First-principles data

crystal  symmetry  case  theory  remark  result  measured
Au2ZnGeS3Te  Cm  -  PBEsol  -  formation enthalpy -0.18 eV atom⁻¹  -
Ca₆Se₃O₂  C2/m, No. 12  +1% isotropic strain within the (001) plane  LDA  without LO-TO splitting  ω_max(Γ) 311 cm^-1  -
NaCl-type sodium bromide  -  +2% strain applied along the [110] axis  PET-OMAD-S+D3(BJ) (machine-learned potential)  -  volume 24.7 A^3/atom  unstrained NaBr (Fm-3m): volume 26.65 Å³/atom (305 K, diffraction)
HfRu₄Zn₂Ge  P4/mmm, No. 123  -  r2SCAN  -  formation enthalpy -0.32 eV atom⁻¹  -